Computed values

formula & symmetry & case & theory & result & experiment \\
\hline
Y5SbTe4 & I4/m & element: Te & r²SCAN+rVV10, harmonic & lowest zone-center optical phonon frequency from r2SCAN (imaginary modes shown as negative) 49 cm^-1; frequency of the top phonon branch at Γ at the r2SCAN level, ignoring LO-TO splitting 184 cm^-1; lowest cell-doubling phonon frequency (r2SCAN, negative if imaginary) 35 cm^-1; wavenumber of the largest imaginary mode at the r²SCAN level (written as negative, 0 if absent) 0 cm^-1; max. phonon freq. (r2SCAN) 185 cm^-1; phonon DOS centroid (r2SCAN) 115 cm^-1 & - \\
B20 rhodium germanide & P2_13 & - & r²SCAN, harmonic & lowest zone-center optical phonon frequency from r2SCAN (imaginary modes shown as negative) 105 cm^-1; frequency of the top phonon branch at Γ at the r2SCAN level, ignoring LO-TO splitting 284 cm^-1; lowest cell-doubling phonon frequency (r2SCAN, negative if imaginary) 59 cm^-1; wavenumber of the largest imaginary mode at the r²SCAN level (written as negative, 0 if absent) 0 cm^-1; max. phonon freq. (r2SCAN) 295 cm^-1; phonon DOS centroid (r2SCAN) 165 cm^-1 & - \\
Sc3AlN2 & P6_3/mmc & element: Al, at: M & r²SCAN, harmonic & lowest zone-center optical phonon frequency from r2SCAN (imaginary modes shown as negative) 67 cm^-1; frequency of the top phonon branch at Γ at the r2SCAN level, ignoring LO-TO splitting 566 cm^-1; lowest cell-doubling phonon frequency (r2SCAN, negative if imaginary) 42 cm^-1; wavenumber of the largest imaginary mode at the r²SCAN level (written as negative, 0 if absent) 0 cm^-1; max. phonon freq. (r2SCAN) 580 cm^-1; phonon DOS centroid (r2SCAN) 323 cm^-1 & - \\
germanium diiodide (GeI2) & R-3m & - & r²SCAN+rVV10, harmonic & lowest zone-center optical phonon frequency from r2SCAN (imaginary modes shown as negative) 63 cm^-1; frequency of the top phonon branch at Γ at the r2SCAN level, ignoring LO-TO splitting 176 cm^-1; lowest cell-doubling phonon frequency (r2SCAN, negative if imaginary) 17 cm^-1; wavenumber of the largest imaginary mode at the r²SCAN level (written as negative, 0 if absent) 0 cm^-1; max. phonon freq. (r2SCAN) 188 cm^-1; phonon DOS centroid (r2SCAN) 81 cm^-1 & - \\
ZrTa2B4 & Immm & - & r²SCAN, harmonic & lowest zone-center optical phonon frequency from r2SCAN (imaginary modes shown as negative) 147 cm^-1; frequency of the top phonon branch at Γ at the r2SCAN level, ignoring LO-TO splitting 682 cm^-1; lowest cell-doubling phonon frequency (r2SCAN, negative if imaginary) 93 cm^-1; wavenumber of the largest imaginary mode at the r²SCAN level (written as negative, 0 if absent) 0 cm^-1; max. phonon freq. (r2SCAN) 713 cm^-1; phonon DOS centroid (r2SCAN) 422 cm^-1 & - \\
TlMn2S4 & P2/m & - & r²SCAN, harmonic & lowest zone-center optical phonon frequency from r2SCAN (imaginary modes shown as negative) 33 cm^-1; frequency of the top phonon branch at Γ at the r2SCAN level, ignoring LO-TO splitting 343 cm^-1; lowest cell-doubling phonon frequency (r2SCAN, negative if imaginary) 15 cm^-1; wavenumber of the largest imaginary mode at the r²SCAN level (written as negative, 0 if absent) 0 cm^-1; max. phonon freq. (r2SCAN) 350 cm^-1; phonon DOS centroid (r2SCAN) 179 cm^-1 & - \\
SrNiN & P4_2/mmc & - & r²SCAN, harmonic & lowest zone-center optical phonon frequency from r2SCAN (imaginary modes shown as negative) 102 cm^-1; frequency of the top phonon branch at Γ at the r2SCAN level, ignoring LO-TO splitting 758 cm^-1; lowest cell-doubling phonon frequency (r2SCAN, negative if imaginary) 49 cm^-1; wavenumber of the largest imaginary mode at the r²SCAN level (written as negative, 0 if absent) 0 cm^-1; max. phonon freq. (r2SCAN) 789 cm^-1; phonon DOS centroid (r2SCAN) 288 cm^-1 & - \\
Sc6O5 & C2/m & - & r²SCAN, harmonic & lowest zone-center optical phonon frequency from r2SCAN (imaginary modes shown as negative) 168 cm^-1; frequency of the top phonon branch at Γ at the r2SCAN level, ignoring LO-TO splitting 465 cm^-1; lowest cell-doubling phonon frequency (r2SCAN, negative if imaginary) 106 cm^-1; wavenumber of the largest imaginary mode at the r²SCAN level (written as negative, 0 if absent) 0 cm^-1; max. phonon freq. (r2SCAN) 465 cm^-1; phonon DOS centroid (r2SCAN) 303 cm^-1 & - \\
Y3ZnN & Pm-3m & - & r²SCAN, harmonic & lowest zone-center optical phonon frequency from r2SCAN (imaginary modes shown as negative) 97 cm^-1; frequency of the top phonon branch at Γ at the r2SCAN level, ignoring LO-TO splitting 382 cm^-1; lowest cell-doubling phonon frequency (r2SCAN, negative if imaginary) -76 cm^-1; wavenumber of the largest imaginary mode at the r²SCAN level (written as negative, 0 if absent) -76 cm^-1; max. phonon freq. (r2SCAN) 468 cm^-1 & - \\
SrCaZn3 & Cmcm & - & r²SCAN+rVV10, harmonic & lowest zone-center optical phonon frequency from r2SCAN (imaginary modes shown as negative) 49 cm^-1; frequency of the top phonon branch at Γ at the r2SCAN level, ignoring LO-TO splitting 178 cm^-1; lowest cell-doubling phonon frequency (r2SCAN, negative if imaginary) 22 cm^-1; wavenumber of the largest imaginary mode at the r²SCAN level (written as negative, 0 if absent) 0 cm^-1; max. phonon freq. (r2SCAN) 185 cm^-1; phonon DOS centroid (r2SCAN) 114 cm^-1 & - \\
ZrNbSi & I4/mmm & - & r²SCAN, harmonic & lowest zone-center optical phonon frequency from r2SCAN (imaginary modes shown as negative) 139 cm^-1; frequency of the top phonon branch at Γ at the r2SCAN level, ignoring LO-TO splitting 349 cm^-1; lowest cell-doubling phonon frequency (r2SCAN, negative if imaginary) 49 cm^-1; wavenumber of the largest imaginary mode at the r²SCAN level (written as negative, 0 if absent) 0 cm^-1; max. phonon freq. (r2SCAN) 363 cm^-1; phonon DOS centroid (r2SCAN) 227 cm^-1 & - \\
CuCd2InS4 & I-42m & - & r²SCAN+rVV10, harmonic & lowest zone-center optical phonon frequency from r2SCAN (imaginary modes shown as negative) 59 cm^-1; frequency of the top phonon branch at Γ at the r2SCAN level, ignoring LO-TO splitting 311 cm^-1; lowest cell-doubling phonon frequency (r2SCAN, negative if imaginary) 40 cm^-1; wavenumber of the largest imaginary mode at the r²SCAN level (written as negative, 0 if absent) 0 cm^-1; max. phonon freq. (r2SCAN) 327 cm^-1; phonon DOS centroid (r2SCAN) 184 cm^-1 & - \\
Zr5Ga2C3 & R-3m & element: Ga & r²SCAN, harmonic & lowest zone-center optical phonon frequency from r2SCAN (imaginary modes shown as negative) 62 cm^-1; frequency of the top phonon branch at Γ at the r2SCAN level, ignoring LO-TO splitting 594 cm^-1; lowest cell-doubling phonon frequency (r2SCAN, negative if imaginary) 22 cm^-1; wavenumber of the largest imaginary mode at the r²SCAN level (written as negative, 0 if absent) 0 cm^-1; max. phonon freq. (r2SCAN) 626 cm^-1; phonon DOS centroid (r2SCAN) 286 cm^-1 & - \\
AgIn5S8 & F-43m & element: Ag, at: L & r²SCAN, harmonic & lowest zone-center optical phonon frequency from r2SCAN (imaginary modes shown as negative) 47 cm^-1; frequency of the top phonon branch at Γ at the r2SCAN level, ignoring LO-TO splitting 366 cm^-1; lowest cell-doubling phonon frequency (r2SCAN, negative if imaginary) 34 cm^-1; wavenumber of the largest imaginary mode at the r²SCAN level (written as negative, 0 if absent) 0 cm^-1; max. phonon freq. (r2SCAN) 366 cm^-1; phonon DOS centroid (r2SCAN) 186 cm^-1 & - \\
cubic perovskite RbUO3 & - & - & harmonic phonons (r²SCAN+rVV10, with PBEsol+U's Born charges) & lowest zone-center optical phonon frequency from r2SCAN (imaginary modes shown as negative) 115 cm^-1; frequency of the top phonon branch at Γ at the r2SCAN level, ignoring LO-TO splitting 414 cm^-1; lowest cell-doubling phonon frequency (r2SCAN, negative if imaginary) 78 cm^-1; wavenumber of the largest imaginary mode at the r²SCAN level (written as negative, 0 if absent) 0 cm^-1; max. phonon freq. (r2SCAN) 798 cm^-1; phonon DOS centroid (r2SCAN) 246 cm^-1 & - \\
α-cristobalite silica & - & - & r²SCAN, harmonic & lowest zone-center optical phonon frequency from r2SCAN (imaginary modes shown as negative) 48 cm^-1; frequency of the top phonon branch at Γ at the r2SCAN level, ignoring LO-TO splitting 1199 cm^-1; lowest cell-doubling phonon frequency (r2SCAN, negative if imaginary) 40 cm^-1; wavenumber of the largest imaginary mode at the r²SCAN level (written as negative, 0 if absent) 0 cm^-1; max. phonon freq. (r2SCAN) 1247 cm^-1; phonon DOS centroid (r2SCAN) 566 cm^-1 & highest zone-centre phonon = 1196 cm⁻¹ (powder, infrared spectroscopy) \\
NaGaGe2O6 pyroxene & - & - & r²SCAN, harmonic & lowest zone-center optical phonon frequency from r2SCAN (imaginary modes shown as negative) 92 cm^-1; frequency of the top phonon branch at Γ at the r2SCAN level, ignoring LO-TO splitting 930 cm^-1; lowest cell-doubling phonon frequency (r2SCAN, negative if imaginary) 55 cm^-1; wavenumber of the largest imaginary mode at the r²SCAN level (written as negative, 0 if absent) 0 cm^-1; max. phonon freq. (r2SCAN) 952 cm^-1; phonon DOS centroid (r2SCAN) 390 cm^-1 & - \\
K3BS3 & P2_1/c & - & r²SCAN, harmonic & lowest zone-center optical phonon frequency from r2SCAN (imaginary modes shown as negative) 29 cm^-1; frequency of the top phonon branch at Γ at the r2SCAN level, ignoring LO-TO splitting 834 cm^-1; lowest cell-doubling phonon frequency (r2SCAN, negative if imaginary) 13 cm^-1; wavenumber of the largest imaginary mode at the r²SCAN level (written as negative, 0 if absent) 0 cm^-1; max. phonon freq. (r2SCAN) 842 cm^-1; phonon DOS centroid (r2SCAN) 225 cm^-1 & - \\
Ra2ZrS4 & I4/mmm & - & r²SCAN+rVV10, harmonic & lowest zone-center optical phonon frequency from r2SCAN (imaginary modes shown as negative) 51 cm^-1; frequency of the top phonon branch at Γ at the r2SCAN level, ignoring LO-TO splitting 346 cm^-1; lowest cell-doubling phonon frequency (r2SCAN, negative if imaginary) 27 cm^-1; wavenumber of the largest imaginary mode at the r²SCAN level (written as negative, 0 if absent) 0 cm^-1; max. phonon freq. (r2SCAN) 451 cm^-1; phonon DOS centroid (r2SCAN) 156 cm^-1 & - \\
wurtzite cadmium sulfide & - & - & r²SCAN, harmonic & lowest zone-center optical phonon frequency from r2SCAN (imaginary modes shown as negative) 42 cm^-1; frequency of the top phonon branch at Γ at the r2SCAN level, ignoring LO-TO splitting 295 cm^-1; lowest cell-doubling phonon frequency (r2SCAN, negative if imaginary) 35 cm^-1; wavenumber of the largest imaginary mode at the r²SCAN level (written as negative, 0 if absent) 0 cm^-1; max. phonon freq. (r2SCAN) 295 cm^-1; phonon DOS centroid (r2SCAN) 172 cm^-1 & CdS (F-43m): highest zone-centre phonon = 246 cm⁻¹ (film, 4.1 nm, 100 K, in situ resonant Raman) \\
Cd3BeTe4 & P-43m & - & r²SCAN, harmonic & lowest zone-center optical phonon frequency from r2SCAN (imaginary modes shown as negative) 38 cm^-1; frequency of the top phonon branch at Γ at the r2SCAN level, ignoring LO-TO splitting 383 cm^-1; lowest cell-doubling phonon frequency (r2SCAN, negative if imaginary) 33 cm^-1; wavenumber of the largest imaginary mode at the r²SCAN level (written as negative, 0 if absent) 0 cm^-1; max. phonon freq. (r2SCAN) 396 cm^-1; phonon DOS centroid (r2SCAN) 136 cm^-1 & - \\
HgZnSn2Sb4 & I-4 & - & r²SCAN+rVV10, harmonic & lowest zone-center optical phonon frequency from r2SCAN (imaginary modes shown as negative) 31 cm^-1; frequency of the top phonon branch at Γ at the r2SCAN level, ignoring LO-TO splitting 193 cm^-1; lowest cell-doubling phonon frequency (r2SCAN, negative if imaginary) 26 cm^-1; wavenumber of the largest imaginary mode at the r²SCAN level (written as negative, 0 if absent) 0 cm^-1; max. phonon freq. (r2SCAN) 193 cm^-1; phonon DOS centroid (r2SCAN) 117 cm^-1 & - \\
CdAlSbTe & Pca2_1 & - & r²SCAN, harmonic & lowest zone-center optical phonon frequency from r2SCAN (imaginary modes shown as negative) 35 cm^-1; frequency of the top phonon branch at Γ at the r2SCAN level, ignoring LO-TO splitting 316 cm^-1; lowest cell-doubling phonon frequency (r2SCAN, negative if imaginary) 31 cm^-1; wavenumber of the largest imaginary mode at the r²SCAN level (written as negative, 0 if absent) 0 cm^-1; max. phonon freq. (r2SCAN) 326 cm^-1; phonon DOS centroid (r2SCAN) 148 cm^-1 & - \\
Mn3O5(OH) & Pnma & - & harmonic phonons (r²SCAN, with PBEsol+U's Born charges) & lowest zone-center optical phonon frequency from r2SCAN (imaginary modes shown as negative) 63 cm^-1; frequency of the top phonon branch at Γ at the r2SCAN level, ignoring LO-TO splitting 3592 cm^-1; lowest cell-doubling phonon frequency (r2SCAN, negative if imaginary) 54 cm^-1; wavenumber of the largest imaginary mode at the r²SCAN level (written as negative, 0 if absent) 0 cm^-1; max. phonon freq. (r2SCAN) 3614 cm^-1; phonon DOS centroid (r2SCAN) 541 cm^-1 & - \\